{"formula": "ZrFeB4", "sg": "Cmmm", "xc": "DFT (r2SCAN)", "largest spin moment within a sphere [μB]": 1.39}
{"formula": "CsPa2Cl8", "sg": "P-1", "xc": "r2SCAN+rVV10", "mean Bader basin volume (Cs) [Å³]": 38.1, "mean Bader basin volume (Pa) [Å³]": 20.4, "mean Bader basin volume (Cl) [Å³]": 31.8}
{"formula": "CoRh4Pt", "sg": "P4/mmm", "xc": "r2SCAN+SOC", "orbital moments (spins along c, Co) [μB]": 0.095, "orbital moments (spins along a, Co) [μB]": 0.087}
{"formula": "Pb3Bi2Po2S4", "sg": "R-3m", "xc": "r2SCAN+rVV10", "electron mass (in the ab plane) [m_e]": 0.11, "electron mass (along c) [m_e]": 0.15}
{"formula": "C4H13GaN2", "sg": "P-1", "xc": "r2SCAN+rVV10", "hole mass (at 12° from [101]) [m_e]": 2.0, "hole mass (along [10−1]) [m_e]": 6.8}
{"formula": "delafossite CuGaO2", "sg": "R-3m", "xc": "hybrid DFT (HSE06)", "theoretical least direct gap [eV]": 3.83, "theoretical band gap with spin-orbit coupling [eV]": 2.44, "measured": "band gap 2.55 eV (powder, optical absorption); CuGaO2 (Pna21): band gap 1.47 eV (powder, diffuse reflectance absorption edge)"}
{"formula": "La3Sc2Se7", "sg": "C2/m", "xc": "r2SCAN+rVV10", "colour CIELAB (L*)": 57, "colour CIELAB (a*)": -1, "colour CIELAB (b*)": -9, "colour CIELAB (C*)": 9}
{"formula": "BaMnCm2S5", "sg": "I4/mcm", "xc": "DFT (r2SCAN)", "quadrupole coupling size (Mn) [MHz]": 28.8, "highest NQR line (Mn) [MHz]": 8.63}
{"formula": "CaScZn17", "sg": "R3m", "xc": "DFT (r2SCAN)", "energy of formation [eV/atom]": -0.21}
{"formula": "Ba5PdSe4", "sg": "I4/mmm", "xc": "r2SCAN+rVV10", "bulk modulus [GPa]": 39}
{"formula": "CaP6N12H4", "sg": "Cmce", "xc": "hybrid DFT (HSE06)", "theoretical band gap [eV]": 5.67}
{"formula": "ThRe4P2", "sg": "Cmmm", "xc": "DFT (r2SCAN)", "volume [Å³/atom]": 16.2}
{"formula": "Ca3YAg4", "sg": "P4/mmm", "xc": "DFT (r2SCAN)", "states at the Fermi level per eV per atom of its element (Ca 3d)": 0.84, "states at the Fermi level per eV per atom of its element (Y 4d)": 1.07, "states at the Fermi level per eV per atom of its element (Ag 4d)": 0.046}
{"formula": "HfTi2NiPd3As4", "sg": "Pm", "xc": "DFT (r2SCAN)", "electrons per atom (filled shells, Pd 4d)": 9.1, "band centre from the Fermi level (filled shells, Pd 4d) [eV]": -3.98, "electrons per atom (filled shells, As 4s)": 1.6, "band centre from the Fermi level (filled shells, As 4s) [eV]": -12.13, "electrons per atom (filled shells, As 4p)": 3.8, "band centre from the Fermi level (filled shells, As 4p) [eV]": -4.26}
{"formula": "Dy-211 (BaDy2CuO5)", "xc": "r2SCAN shifted to the HSE06 gap", "remark": "4f levels left out", "onset of direct absorption at 1 per μm [eV]": 3.76, "theoretical onset above band gap [eV]": 0.01, "onset of direct absorption at 10 per μm [eV]": 3.80, "direct absorption at 589 nm [per μm]": 0.00, "efficiency of an ideal solar cell 0.5 μm thick by direct absorption [%]": 0.4}
{"formula": "CaAu2F12", "sg": "P-4m2", "xc": "r2SCAN+rVV10", "mean Bader basin volume (Ca) [Å³]": 12.3, "mean Bader basin volume (Au) [Å³]": 11.6, "mean Bader basin volume (F) [Å³]": 14.5}
{"formula": "LaScS3", "sg": "Pnma", "xc": "hybrid DFT (HSE06)", "theoretical least direct gap [eV]": 0.98, "theoretical band gap with spin-orbit coupling [eV]": 0.97}
{"formula": "KNa2Ni2O4", "sg": "P21/c", "xc": "r2SCAN+U", "theoretical band gap [eV]": 1.01}
{"formula": "HfTi2Ir2In3", "sg": "Amm2", "xc": "DFT (r2SCAN)", "unscreened plasma energy of free electrons [eV]": 2.07, "least unscreened plasma energy over polarisations [eV]": 1.61, "lowest plasmon [eV]": 14.09, "plasmonic quality −ε1/ε2 at 633 nm": 0.06, "sunlight absorbed by an opaque piece [%]": 40, "daylight through a 10 nm film [%]": 19}
{"formula": "Cs2GaVCl6", "sg": "Fm-3m", "xc": "r2SCAN+U+rVV10", "net moment [μB/atom]": 0.00}
{"formula": "CuInSnSe4", "sg": "I-4", "xc": "r2SCAN+rVV10", "volume [Å³/atom]": 26.3}
{"formula": "K2MoO3S", "sg": "C2/m", "xc": "DFT (r2SCAN)", "distance to the next valence band [eV]": 0.22}
{"formula": "Ba2Cu3AgSb4", "sg": "P-4m2", "xc": "r2SCAN+rVV10", "electrons per atom (filled shells, Ba 5p)": 6.0, "band centre from the Fermi level (filled shells, Ba 5p) [eV]": -13.53, "electrons per atom (filled shells, Cu 3d)": 9.8, "band centre from the Fermi level (filled shells, Cu 3d) [eV]": -2.95, "electrons per atom (filled shells, Ag 4d)": 9.8, "band centre from the Fermi level (filled shells, Ag 4d) [eV]": -5.02}
{"formula": "Na2AgMgF6", "sg": "P21/c", "xc": "DFT (r2SCAN)", "mean Bader charge (Na) [e]": 0.91, "mean Bader charge (Ag) [e]": 1.26, "mean Bader charge (Mg) [e]": 1.79, "mean Bader charge (F) [e]": -0.81}